Calculated properties

1. As2 Ba2 Sn1 in Immm: OFR2 density of states within about 0.2 eV of the Fermi level 0.320 states/eV per atom
2. Co1 Ni1 P4 W2 in P-3m1, external pressure of 1.5 GPa: LDA (VWN) density of states within about 0.2 eV of the Fermi level 0.325 states/eV per atom
3. C1 Sr3 in Cmme, using the Ba3C cell parameters: DFT (r2SCAN) density of states within about 0.2 eV of the Fermi level 1.060 states/eV per atom
4. Mo2 Ru3 W3 in Pm, external pressure of 10 GPa: DFT (PBEsol) density of states within about 0.2 eV of the Fermi level 0.961 states/eV per atom
5. antiperovskite Cu4N in Pm-3m: DFT (PBEsol) density of states within about 0.2 eV of the Fermi level 0.345 states/eV per atom, shear modulus (Hill average) 56.15 GPa, Young's modulus (Hill average) 151.3 GPa, elastic constant C11 281.1 GPa, elastic constant C12 107.1 GPa, elastic constant C44 41.58 GPa
6. Cr1 Pt7 in I4/mmm, under uniaxial strain of +3% in the [001] direction: revTPSS density of states within about 0.2 eV of the Fermi level 1.397 states/eV per atom, spin polarisation near the Fermi level 31.66 %, largest spin moment on one atom 2.728 μB
7. Pt1 W3 in Pm-3n: PBEsol+SOC density of states within about 0.2 eV of the Fermi level 0.918 states/eV per atom
8. gamma-TiAl in P4/mmm: DFT (LDA) density of states within about 0.2 eV of the Fermi level 0.922 states/eV per atom, mean Fermi velocity 3.627 10⁵ m/s
9. Ir1 Pt1 Si2 Sr2 in P-4m2, under +1.8% shear between [100] and [001]: mBEEF density of states within about 0.2 eV of the Fermi level 0.276 states/eV per atom, energy relative to the unstrained cell 0.450 meV/atom, shear stress 0.328 GPa
10. Hf2 S2 Se1 Te1 in Cm, external pressure of 1 GPa: rev-vdW-DF2 density of states within about 0.2 eV of the Fermi level 0.107 states/eV per atom
11. Ge1 Si2 Ta1 W2 in Amm2, external pressure of 5 GPa: DFT (r2SCAN) density of states within about 0.2 eV of the Fermi level 0.537 states/eV per atom
12. B1 Fe2 in I4/mcm, under biaxial strain of -2.4% in the (001) plane: TM density of states within about 0.2 eV of the Fermi level 0.676 states/eV per atom, spin polarisation near the Fermi level -20.65 %, largest spin moment on one atom 1.831 μB [measured: unstrained B1 Fe2 (tetragonal CuAl2-type, I4/mcm): ordered moment = 1.9 μB (for Fe)]
13. Co1 Ga3 Ni2 in P4/mmm: LAK density of states within about 0.2 eV of the Fermi level 0.432 states/eV per atom
14. Pd7 Ta1 in C2/m: WC density of states within about 0.2 eV of the Fermi level 0.673 states/eV per atom
15. Ag1 Sb1 Sn1 in P3m1: WC density of states within about 0.2 eV of the Fermi level 0.462 states/eV per atom, mean Fermi velocity 8.549 10⁵ m/s
16. Co2C in Pnnm, +1.6% uniaxial strain along [001]: MVS density of states within about 0.2 eV of the Fermi level 0.940 states/eV per atom
17. ScP in P-6m2, -1.5% uniaxial strain along [11-20]: WC density of states within about 0.2 eV of the Fermi level 0.135 states/eV per atom
18. CoPt5 in Cmmm: N12 density of states within about 0.2 eV of the Fermi level 1.349 states/eV per atom, spin polarisation near the Fermi level -31.61 %, largest spin moment on one atom 1.906 μB, magnetocrystalline anisotropy (positive for an easy axis) 0.320 meV/atom, magnetocrystalline anisotropy per volume (positive for an easy axis) 3.532 MJ/m³, orbital moment of the most magnetic element 0.007 μB
19. As1 B3 In1 P3 in Cm, external pressure of 6 GPa: DFT (LDA) density of states within about 0.2 eV of the Fermi level 0.063 states/eV per atom
20. TiCu7 in Fm-3m: DFT (r2SCAN) density of states within about 0.2 eV of the Fermi level 0.672 states/eV per atom, spin polarisation near the Fermi level 56.99 %, largest spin moment on one atom 0.730 μB
21. Cu1 O3 Y1 in R-3c: MS-PBEl density of states within about 0.2 eV of the Fermi level 0.226 states/eV per atom
22. hexagonal TaB2, under +2.4% shear between [0001] and [11-20]: r²SCAN-L density of states within about 0.2 eV of the Fermi level 0.348 states/eV per atom, mean Fermi velocity 8.438 10⁵ m/s, energy relative to the unstrained cell 3.534 meV/atom, shear stress 5.051 GPa
23. As1 Te2 in P-3m1: HSE12s (remark: doubtful: the k-mesh, or the interpolation on it, may be too coarse) density of states within about 0.2 eV of the Fermi level 0.591 states/eV per atom, mean Fermi velocity 10.03 10⁵ m/s
24. C1 Fe6 Si2 in P-62m, spin-polarized, FM: PBEsol+SOC density of states within about 0.2 eV of the Fermi level 0.788 states/eV per atom, largest spin moment on one atom 2.121 μB, largest orbital moment on one atom, in size 0.055 μB